Compound; Symmetry; Case; Functional; Remark; Result; experimental value
tetragonal Al₄LaRhSi₂; P4/mmm; -; PET-MAD-S 1.6 (machine-learned potential); -; "second-order elastic constant C44 69.12 GPa; Poisson's ratio (Hill) 0.241; aggregate compressional wave velocity VP 6.130 km s⁻¹; vt (polycrystal) 3.579 km s⁻¹; θD from the mean sound velocity 450.8 K"; Debye temperature = 391 K (calorimetric, T^3 term of the heat capacity below 7 K)
Nb2MoPt; P4/mmm; -; MACE-MPA-0 (machine-learned potential); -; "second-order elastic constant C44 56.85 GPa; Poisson's ratio (Hill) 0.367; aggregate compressional wave velocity VP 4.994 km s⁻¹; vt (polycrystal) 2.287 km s⁻¹; θD from the mean sound velocity 299.9 K"; -
hexagonal MoS₂Te₂Ti; P-6m2; same cell size and shape as HfMoS₂Te₂; rev-vdW-DF2; doubtful: a control may not isolate what it is meant to, or may not be quite as described; second-order elastic constant C44 6.86 GPa; -
tetragonal GePPt₅; P4/mmm; -; MACE-MPA-0 (machine-learned potential); -; "second-order elastic constant C44 27.92 GPa; Poisson's ratio (Hill) 0.406; aggregate compressional wave velocity VP 3.973 km s⁻¹; vt (polycrystal) 1.577 km s⁻¹; θD from the mean sound velocity 213.1 K"; -
HfRh4Ag2Si; P4/mmm; -; MACE-MPA-0 (machine-learned potential); -; "second-order elastic constant C44 67.52 GPa; Poisson's ratio (Hill) 0.383; aggregate compressional wave velocity VP 4.705 km s⁻¹; vt (polycrystal) 2.048 km s⁻¹; θD from the mean sound velocity 277.6 K"; -
La4ZnAg2In; R-3m; -; PET-MAD-S 1.6 (machine-learned potential); -; "second-order elastic constant C44 11.70 GPa; Poisson's ratio (Hill) 0.383; aggregate compressional wave velocity VP 3.073 km s⁻¹; vt (polycrystal) 1.339 km s⁻¹; θD from the mean sound velocity 148.4 K"; -
rhombohedral H₆RhY; R-3m; -; PET-OMat-S (machine-learned potential); -; "second-order elastic constant C44 27.89 GPa; Poisson's ratio (Hill) 0.258; aggregate compressional wave velocity VP 4.887 km s⁻¹; vt (polycrystal) 2.793 km s⁻¹; θD from the mean sound velocity 456.9 K"; -
Zn2GeO4; I-42d; -; MACE-MPA-0 (machine-learned potential); -; "second-order elastic constant C44 57.14 GPa; Poisson's ratio (Hill) 0.348; aggregate compressional wave velocity VP 5.742 km s⁻¹; vt (polycrystal) 2.772 km s⁻¹; θD from the mean sound velocity 398.1 K"; -
Zr4Pd5In; P4/mmm; -; SevenNet-l3i5 (machine-learned potential); -; "second-order elastic constant C44 20.58 GPa; Poisson's ratio (Hill) 0.430"; -
trigonal F₆Rb₂Re; P-3m1; -; SevenNet-0+D3(BJ) (machine-learned potential); -; "second-order elastic constant C44 9.54 GPa; Poisson's ratio (Hill) 0.330; aggregate compressional wave velocity VP 2.771 km s⁻¹; vt (polycrystal) 1.396 km s⁻¹; θD from the mean sound velocity 181.6 K"; -
trigonal AlIn₃NP₃; P3m1; -; MACE-MPA-0 (machine-learned potential); -; "second-order elastic constant C44 29.03 GPa; Poisson's ratio (Hill) 0.309; estimated Vickers hardness (empirical correlation) 5.178 GPa; aggregate compressional wave velocity VP 5.249 km s⁻¹; vt (polycrystal) 2.758 km s⁻¹; θD from the mean sound velocity 327.6 K"; -
TaZrCN; R-3m; -; SevenNet-0 (machine-learned potential); -; "second-order elastic constant C44 109.9 GPa; Poisson's ratio (Hill) 0.339; aggregate compressional wave velocity VP 6.221 km s⁻¹; vt (polycrystal) 3.071 km s⁻¹; θD from the mean sound velocity 450.0 K"; -